Simulation summary

crystal & space group & method & volume per atom [A^3/atom] & expt. \\
\hline
rock-salt SrS & #225 & DFT-PBE & 27.8 & volume = 27.14 Å³/atom (diffraction) \\